Calculated properties

1. Mn2AlC (R-3m, No. 166): r2SCAN cell volume per atom 11.3 Å³/atom
2. HgGaTeSeI (Cm, No. 8): r2SCAN+rVV10 cell volume per atom 31.9 Å³/atom
3. diamond (C), spin polarization neglected: r2SCAN cell volume per atom 5.6 Å³/atom; vs expt.: C (Fd-3m): volume = 5.67 Å³/atom (323 K, diffraction)
4. ZnGa2TiO6 (P63mc): r2SCAN cell volume per atom 10.6 Å³/atom
5. MgPdV2O6 (P1): r2SCAN+U cell volume per atom 10.8 Å³/atom
6. AuAl5Si4 (Pm, No. 6): r2SCAN cell volume per atom 19.1 Å³/atom
7. NiBe2 (P-3m1, No. 164): PBEsol cell volume per atom 8.4 Å³/atom
8. Sn2(PO4)F (P4/nmm): r2SCAN+rVV10 cell volume per atom 16.1 Å³/atom
9. FeWCl6 (Cm, No. 8): r2SCAN+U+rVV10 cell volume per atom 24.6 Å³/atom
10. MnFeHfN3 (C2/m, No. 12): r2SCAN cell volume per atom 10.8 Å³/atom
11. Mn4As2HBr (P-4m2, No. 115): r2SCAN cell volume per atom 20.1 Å³/atom
12. Nd2Cu2O5 (Pbam, No. 55): r2SCAN cell volume per atom 11.9 Å³/atom
13. Mg3VO4 (P4/mmm): r2SCAN+U cell volume per atom 9.5 Å³/atom
14. CrNiSi2 (P4/mmm, No. 123): r2SCAN cell volume per atom 11.4 Å³/atom
15. MnO2 (Fd-3m, No. 227): HSE06 cell volume per atom 10.7 Å³/atom; vs expt.: MnO2 (P42/mnm): volume = 9.25 Å³/atom (diffraction)
16. SrSiN2 (P2_1/c, No. 14): r2SCAN+rVV10 cell volume per atom 13.6 Å³/atom; vs expt.: volume = 13.71 Å³/atom (150 K, diffraction)